LaY3Hf4O14 (R-3m) ((0001)-plane biaxial strain: -1.5%) was studied in r2SCAN, where its mean atomic volume equals 13.0 Å3/atom.
Pb3Si4C2Ge5 (R3m) was studied in r2SCAN, where its mean atomic volume equals 21.9 Å3/atom.
Sn4GeSiC2 (Pm) (under uniaxial strain of +1.5% in the [100] direction) was studied in r2SCAN, where its mean atomic volume equals 22.6 Å3/atom.
Within BEEF-vdW, LiYbAg2P2 (P-3m1) is found to have a mean atomic volume of 17.6 Å3/atom.
Within r2SCAN, CsCdCoH6 (P312) (at 3 GPa) is found to have a mean atomic volume of 12.7 Å3/atom.
Within HSE06, tetragonal PbWO4 (under uniaxial strain of +1% in the [001] direction) is found to have a mean atomic volume of 15.3 Å3/atom. In the lab, unstrained PbWO4 (I41/a) shows a volume of 14.99 Å³/atom (290 K, diffraction).
ordered SrZn1.5Cd2.5 (P-4m2) was studied in r2SCAN, where its mean atomic volume equals 24.2 Å3/atom.
SrCaSnGeSe4 (P-1) was studied in PET-OMAD-S (machine-learned potential), where its mean atomic volume equals 26.4 Å3/atom.